According to PET-OMAD-S (machine-learned potential), Ga7AlAs8 in Cm ((100) biaxial strain, ε = -2%) has a cell volume per atom of 22.1 Å³/atom.

According to DFT-PBE, Sr2HfSnO6 in P4/mmm (under 1.5 GPa) has a cell volume per atom of 13.9 Å³/atom.

According to DFT-PBE, 33R-SiC in R3m (-0.5% uniaxial strain along [1-100]) has a cell volume per atom of 10.5 Å³/atom. When unstrained SiC (P3m1) is measured, the volume is 10.35 Å³/atom (diffraction).

According to DFT (r2SCAN), SnSi3 in P3m1 ((0001) biaxial strain, ε = +1.6%) has a cell volume per atom of 24.2 Å³/atom.

According to DFT-PBEsol, WC3O8 in C2 has a cell volume per atom of 9.3 Å³/atom.

According to PET-OMat-S (machine-learned potential), PbTi2SnO6 in P4/mmm has a cell volume per atom of 12.4 Å³/atom.

According to DFT (LDA), InGa5N6 in P3m1 has a cell volume per atom of 11.7 Å³/atom.

According to optB88-vdW, Pb2TiHfO6 in Pmm2 ((001) biaxial strain, ε = -1%) has a cell volume per atom of 13.7 Å³/atom.